DFT results

## Fe1 O7 Sr3 Te1 (I4mm)
PBE results
volumetric mass density: 5.308 g/cm³
mean nearest-neighbour distance: 2.136 Å
unit-cell parameter a: 4.020 Å
unit-cell parameter c: 21.61 Å
Te-site bond length averaged over the 6 nearest neighbours: 2.036 Å

## BaSrRu2O6 (Fm-3m)
PBEsol results
volumetric mass density: 7.073 g/cm³
mean nearest-neighbour distance: 2.136 Å
unit-cell parameter a: 7.890 Å
Ru-site bond length averaged over the 6 nearest neighbours: 1.973 Å

## zinc-blende indium phosphide (F-43m), +1% biaxial strain parallel to (001)
PBEsol results
volumetric mass density: 4.748 g/cm³
mean nearest-neighbour distance: 2.549 Å
shortest P nearest-neighbour distance: 2.549 Å
largest P–ligand distance in the first coordination shell: 2.549 Å
(001) out-of-plane strain: -1.129 %
measured: unstrained InP (F-43m): density = 4.8 g/cm³ (given as specific gravity)

## hexagonal close-packed yttrium
PBE results
volumetric mass density: 4.509 g/cm³
mean nearest-neighbour distance: 3.533 Å
unit-cell parameter a: 3.652 Å
unit-cell parameter c: 5.669 Å
Y-site bond length averaged over the 12 nearest neighbours: 3.593 Å
measured: density = 4.47 g/cm³ (hcp, 293 K), a = 3.663, c = 5.815 Å (diffraction)

## Hf2 Nb1 O8 Zr1 (Amm2)
PBEsol results
volumetric mass density: 8.585 g/cm³
mean nearest-neighbour distance: 2.057 Å
unit-cell parameter a: 3.560 Å
cell length b: 7.124 Å
unit-cell parameter c: 10.21 Å
Nb-site bond length averaged over the 4 nearest neighbours: 2.034 Å

## rhombohedral lanthanum gallate
PBE results
volumetric mass density: 7.006 g/cm³
mean nearest-neighbour distance: 2.086 Å
unit-cell parameter a: 5.595 Å
unit-cell parameter c: 13.46 Å
La-site bond length averaged over the 6 nearest neighbours: 2.602 Å
measured: a = 5.579, c = 13.54 Å (high-temperature, LaAlO3 type, high-temperature phase, hexagonal axes); LaGaO3 (perovskite, Pnma): density = 7.208 g/cm³ (from unit-cell volume)

## ordered Ga0.5Al0.5P0.5Sb0.5 (R3m)
rVV10 results
volumetric mass density: 4.024 g/cm³
mean nearest-neighbour distance: 2.475 Å
unit-cell parameter a: 4.173 Å
unit-cell parameter c: 20.47 Å
P-site bond length averaged over the 4 nearest neighbours: 2.483 Å

## Ge1 O2 Zn1 (P3m1)
PBE results
volumetric mass density: 4.511 g/cm³
mean nearest-neighbour distance: 1.998 Å
unit-cell parameter a: 3.266 Å
unit-cell parameter c: 6.774 Å
Ge-site bond length averaged over the 4 nearest neighbours: 2.380 Å

## Li1 S2 Sb1 (R-3m)
PBEsol results
volumetric mass density: 4.047 g/cm³
mean nearest-neighbour distance: 2.688 Å
unit-cell parameter a: 3.848 Å
unit-cell parameter c: 18.51 Å
S-site bond length averaged over the 6 nearest neighbours: 2.705 Å

## Cd1 F4 Sr1 (P4/mmm)
PBEsol results
volumetric mass density: 5.301 g/cm³
mean nearest-neighbour distance: 2.383 Å
unit-cell parameter a: 3.932 Å
unit-cell parameter c: 5.593 Å
Cd-site bond length averaged over the 8 nearest neighbours: 2.369 Å

## O6 Si2 Ti1 (C2)
PBEsol results
volumetric mass density: 2.502 g/cm³
mean nearest-neighbour distance: 1.647 Å
unit-cell parameter a: 9.405 Å
cell length b: 4.964 Å
unit-cell parameter c: 5.688 Å
β (conventional cell): 91.39 deg

## Cs (Im-3m)
PBE results
volumetric mass density: 1.887 g/cm³
mean nearest-neighbour distance: 5.336 Å
unit-cell parameter a: 6.162 Å
Cs-site bond length averaged over the 8 nearest neighbours: 5.336 Å
measured: density = 1.91 g/cm³ (263 K, X-ray), a = 6.14 Å (bcc, 298 K)

## HfGeSi (F222)
PBEsol results
volumetric mass density: 9.393 g/cm³
mean nearest-neighbour distance: 2.661 Å
unit-cell parameter a: 5.086 Å
cell length b: 8.655 Å
unit-cell parameter c: 8.971 Å
Hf-site bond length averaged over the 10 nearest neighbours: 2.825 Å

## AlTaO4 (aluminum tantalate) (Cmc21), pressure: 10 GPa
r²SCAN results
volumetric mass density: 6.742 g/cm³
mean nearest-neighbour distance: 1.817 Å
Al-site bond length averaged over the 7 nearest neighbours: 2.166 Å
measured: AlTaO4 (alumotantite, Pbcn) at ambient pressure: density = 7.47 g/cm³

## MgS (magnesium sulfide) (R3m)
PBEsol results
volumetric mass density: 2.074 g/cm³
mean nearest-neighbour distance: 2.446 Å
unit-cell parameter a: 4.007 Å
unit-cell parameter c: 48.68 Å
shortest distance between magnesium and a neighbouring atom: 2.444 Å
measured: MgS (Fm-3m): density = 2.68 g/cm³ (pycnometry)

## ordered Hf0.5Zr0.5Mo2 (F-43m), -1% [001] uniaxial strain
PBE results
volumetric mass density: 9.955 g/cm³
mean nearest-neighbour distance: 2.824 Å
shortest Hf nearest-neighbour distance: 3.123 Å
largest Hf–ligand distance in the first coordination shell: 3.284 Å
average Poisson strain: 0.371 %

## NbW3AlN5 (P3m1)
PBE results
volumetric mass density: 12.06 g/cm³
mean nearest-neighbour distance: 2.168 Å
unit-cell parameter a: 2.880 Å
unit-cell parameter c: 14.21 Å
Al-site bond length averaged over the 6 nearest neighbours: 2.132 Å

## O2 P1 (Fm-3m)
PBEsol results
volumetric mass density: 3.981 g/cm³
mean nearest-neighbour distance: 2.043 Å
unit-cell parameter a: 4.719 Å
P-site bond length averaged over the 8 nearest neighbours: 2.043 Å
measured: P2O4 (phase not stated): density = 2.54 g/cm³ (molecular formula P4O8)

## MnBi2Se4 (R-3m)
rev-vdW-DF2 results
volumetric mass density: 7.129 g/cm³
mean nearest-neighbour distance: 2.799 Å
unit-cell parameter a: 4.067 Å
unit-cell parameter c: 38.47 Å
Se-site bond length averaged over the 3 nearest neighbours: 2.791 Å
measured: MnBi2Se4 (R-3m): a = 4 Å (film, 20 layers, STM atomic imaging)

## B1 C1 Pt4 (I4/mmm)
PBEsol results
volumetric mass density: 17.56 g/cm³
mean nearest-neighbour distance: 2.310 Å
unit-cell parameter a: 5.320 Å
unit-cell parameter c: 5.367 Å
Pt-site bond length averaged over the 4 nearest neighbours: 2.310 Å

## O6 Si2 Sn1 (C2)
PBEsol results
volumetric mass density: 3.555 g/cm³
mean nearest-neighbour distance: 1.659 Å
unit-cell parameter a: 9.185 Å
cell length b: 4.854 Å
unit-cell parameter c: 5.676 Å
β (conventional cell): 90.75 deg

## B2Al5P2As5 (R3m)
PBE results
volumetric mass density: 3.502 g/cm³
mean nearest-neighbour distance: 2.285 Å
unit-cell parameter a: 3.826 Å
unit-cell parameter c: 66.53 Å
B-site bond length averaged over the 4 nearest neighbours: 2.250 Å

## cubic perovskite PbSnO3 (Pm-3m)
PBEsol results
volumetric mass density: 9.233 g/cm³
mean nearest-neighbour distance: 2.202 Å
unit-cell parameter a: 4.067 Å
Sn-site bond length averaged over the 6 nearest neighbours: 2.033 Å
measured: PbSnO3 (phase not stated): density = 8.1 g/cm³

## Ag1 Li1 O1 (P63/mmc)
LDA results
volumetric mass density: 6.901 g/cm³
mean nearest-neighbour distance: 2.067 Å
unit-cell parameter a: 3.126 Å
unit-cell parameter c: 7.437 Å
Ag-site bond length averaged over the 12 nearest neighbours: 2.591 Å

## Pb2SnTiO6 (Imm2)
PBEsol results
volumetric mass density: 8.622 g/cm³
mean nearest-neighbour distance: 2.047 Å
unit-cell parameter a: 5.705 Å
cell length b: 7.995 Å
unit-cell parameter c: 5.717 Å
Sn-site bond length averaged over the 6 nearest neighbours: 2.067 Å

## Mg3 S1 Se2 (Imm2)
PBE results
volumetric mass density: 2.849 g/cm³
mean nearest-neighbour distance: 2.511 Å
unit-cell parameter a: 4.165 Å
cell length b: 12.50 Å
unit-cell parameter c: 5.885 Å
Mg-site bond length averaged over the 4 nearest neighbours: 2.552 Å

## Co2Ag2AlBi (P3m1)
PBE results
volumetric mass density: 8.508 g/cm³
mean nearest-neighbour distance: 2.539 Å
unit-cell parameter a: 4.058 Å
unit-cell parameter c: 7.796 Å
Bi-site bond length averaged over the 4 nearest neighbours: 2.838 Å

## Cr1 Mo1 N2 (P-3m1), ordered P-3m1 structure with 62% unlike-atom pairs
PBEsol results
remark: doubtful: the cells may differ in a second way, such as a distortion that only some of them made, so their differences needn't come from the stated change
volumetric mass density: 8.209 g/cm³
mean nearest-neighbour distance: 2.063 Å
unit-cell parameter a: 5.527 Å
unit-cell parameter c: 5.382 Å

## BiScO3 (R3m)
PBE results
volumetric mass density: 6.654 g/cm³
mean nearest-neighbour distance: 2.063 Å
unit-cell parameter a: 5.882 Å
unit-cell parameter c: 7.544 Å
Sc-site bond length averaged over the 6 nearest neighbours: 2.139 Å

## SrZn2 (Cmmm)
PBEsol results
volumetric mass density: 5.015 g/cm³
mean nearest-neighbour distance: 2.826 Å
unit-cell parameter a: 4.490 Å
cell length b: 7.741 Å
unit-cell parameter c: 4.161 Å
Sr-site bond length averaged over the 16 nearest neighbours: 3.569 Å

## Mg3 S2 Se1 (Cm)
r²SCAN results
volumetric mass density: 2.520 g/cm³
mean nearest-neighbour distance: 2.466 Å
unit-cell parameter a: 14.92 Å
cell length b: 4.085 Å
unit-cell parameter c: 9.651 Å
β (conventional cell): 104.6 deg

## NbW (Cmmm)
PBEsol results
volumetric mass density: 13.98 g/cm³
mean nearest-neighbour distance: 2.769 Å
unit-cell parameter a: 3.204 Å
cell length b: 4.516 Å
unit-cell parameter c: 4.542 Å
Nb-site bond length averaged over the 8 nearest neighbours: 2.774 Å